DFT results

CdHg2Zn2Te5(100) surface (C2, #5), 15.0 Å thick layer
functional: AM05
CBM depth below vacuum: 4.2 eV

ZrS2I2, tellurium incorporated on the sulfur sublattice (site 2 of 2) in a sheet, 1 out of 12
functional: r2SCAN+rVV10
CBM depth below vacuum: 4.6 eV

palladium tetrafluoride (PdF4), sheet
functional: HISS
CBM depth below vacuum: 9.9 eV

WMo3Se4Te4 (Cm), sheet, 3 layers
functional: HSEsol
remark: doubtful
CBM depth below vacuum: 5.3 eV

LaZnPO(101) surface (P4/nmm, #129), 3.6 Å thick layer
functional: r2SCAN+D3(BJ)
CBM depth below vacuum: 1.9 eV

CaLaCuTe3(010) surface (P21/m, #11), 6.4 Å thick layer
functional: HSE03
CBM depth below vacuum: 3.6 eV

Ca2CdI6 (C2/m, #12), sheet, layer count 2
functional: HSE06+D3
CBM depth below vacuum: 3.5 eV

Li3NbO4 (I4/mmm), (100) surface, 6.1 Å film
functional: HISS+SOC
CBM depth below vacuum: 3.7 eV

NiGeO3 (R-3), (0001) surface, 13.6 Å film
functional: HISS
CBM depth below vacuum: 1.6 eV

B-tantalum(V) oxide(110) surface (C2/c, #15), 9.1 Å thick layer
functional: r²SCAN
CBM depth below vacuum: 3.4 eV
experimental value: Ta2O5 (phase not stated): electron affinity = 3.2 eV

ScSH(11-20) surface (P-6m2, #187), 8.7 Å thick layer
functional: r2SCAN+D3(BJ)-ATM
CBM depth below vacuum: 3.5 eV

SbS2, tellurium incorporated on the sulfur sublattice (next to 1 Sb) in a sheet, 1 out of 20
functional: HSE06
remark: doubtful: the cells may differ in a second way, such as a distortion that only some of them made, so their differences needn't come from the stated change
CBM depth below vacuum: 3.2 eV

La2O3 (R-3c), (0001) surface, 7.7 Å film
functional: r2SCAN+D4
CBM depth below vacuum: 0.6 eV
experimental value: La2O3 (P-3m1): electron affinity = 1.9 eV

CsTlTe (P3m1), (11-20) surface, 12.4 Å film
functional: TASK
CBM depth below vacuum: 1.2 eV

In2Ti2O7(110) surface (C2/m, #12), 15.6 Å thick layer
functional: WC
CBM depth below vacuum: 4.1 eV

SiBiTe3 (P-31m, #162), sheet, layer count 2
functional: HSEsol
CBM depth below vacuum: 3.9 eV

scheelite-type yttrium orthovanadate(101) surface, 4.6 Å thick layer
functional: HSE06
CBM depth below vacuum: 2.8 eV

tin(II) selenide (SnSe) (P21/m, #11), sheet, layer count 4
functional: r²SCAN
remark: doubtful: the cells may differ in a second way, such as a distortion that only some of them made, so their differences needn't come from the stated change
CBM depth below vacuum: 3.5 eV
experimental value: SnSe (orthorhombic (GeS-type, Pnma)): electron affinity = 4.03 eV ((100) face, photoemission plus optical absorption)

In2GaTeSe2 (Cm, #8), sheet, layer count 2
functional: r2SCAN+D3(BJ)
remark: doubtful
CBM depth below vacuum: 3.9 eV

InHBr(001) surface (C2/m, #12), 8.9 Å thick layer
functional: r²SCAN
CBM depth below vacuum: 2.6 eV

Al2NP(11-20) surface (R3m, #160), 3.5 Å thick layer
functional: LAK
CBM depth below vacuum: 2.9 eV

GaAl4P4As (Imm2), (100) surface, 3.9 Å film
functional: r²SCAN
CBM depth below vacuum: 3.6 eV

WO2F2 (Cc), sheet, 1 layer
functional: r2SCAN+rVV10
CBM depth below vacuum: 6.6 eV

elpasolite cesium sodium iron chloride(110) surface, 10.9 Å thick layer
functional: HSE06
CBM depth below vacuum: 4.8 eV